DFT results

Formula & Symmetry & Case & measured & Functional & Remark & Result \\
\hline
Mg$_{2}$CdZn$_{2}$Se$_{5}$ & Imm2 & - & - & r2SCAN+D3(BJ)-ATM & - & hole mass (harmonic mean over directions) 0.478 m_e \\
GaInAlN$_{3}$ & Imm2 & constrained to the ScInAlN$_{3}$ lattice & - & LDA & doubtful & hole mass (harmonic mean over directions) 0.542 m_e \\
rosiaite-type CaSb$_{2}$O$_{6}$ & - & - & - & PBEsol & - & mean electron mass 0.39 electron masses \\
NbSnO$_{4}$ & Cmmm & under 3 GPa pressure & - & PBEsol & - & volume 12 Å³ per atom \\
Na$_{3}$MnP$_{2}$ & Ibam & - & - & PBE & - & lattice constant a 6.909 Å; lattice constant b 12.76 Å; lattice constant c 5.901 Å \\
Cd$_{3}$HgZn$_{2}$Te$_{6}$ & Cm & - & - & r2SCAN & - & mean distance from the Te site to its 4 nearest neighbours 2.780 Å \\
GeSi3 & R3m & +2.4% biaxial strain in the (0001) plane & - & MACE-MPA-0 (machine-learned potential) & - & volume 22 Å³ per atom \\
Co$_{2}$GaAl & P4/mmm & - & - & PBE & - & density 7.566 g/cm³; mean distance to the nearest neighbour 2.481 Å; lattice constant a 2.870 Å; lattice constant c 5.719 Å; mean distance from the Co site to its 12 nearest neighbours 2.610 Å \\
ZrRuN$_{2}$ & P4/mmm & - & - & r2SCAN & - & energy of formation -0.7 eV per atom \\
WMoSe$_{4}$ & Pmmn & (010) in-plane biaxial strain of +1% & - & PBE & - & hole mass (harmonic mean over directions) 0.802 m_e \\
ilmenite-type CoTiO$_{3}$ & - & (10-10) in-plane biaxial strain of +3% & CoTiO3 (R-3): ordered moment = 3.08 μB (for Co, at 1.5 K, by neutron diffraction, on a powder) & PBE+U & - & largest spin moment on one atom 2.672 μB \\
HfZr$_{3}$O$_{8}$ & Pm & - & - & MACE-MPA-0+D3(BJ) (machine-learned potential) & without LO-TO splitting & top optical phonon 676 cm⁻¹ \\
HfTaZr$_{2}$Si$_{4}$ & Pmmm & - & - & PBE & - & density 7.779 g/cm³; mean distance to the nearest neighbour 2.686 Å; lattice constant a 3.831 Å; lattice constant b 4.801 Å; lattice constant c 7.593 Å; mean distance from the Zr site to its 12 nearest neighbours 2.943 Å \\
trirutile Cr$_{2}$WO$_{6}$ & - & FM ordering & - & PBE & - & net moment 0.7 μB per atom \\
FeMoPPb & Pm & - & - & PBE & - & volume 17 Å³ per atom \\
LiBiO$_{3}$ & R-3c & - & LiBiO3 (Pccn): optical gap = 1.7 eV (diffuse reflectance) & PBE & - & computed band gap 0.6 eV \\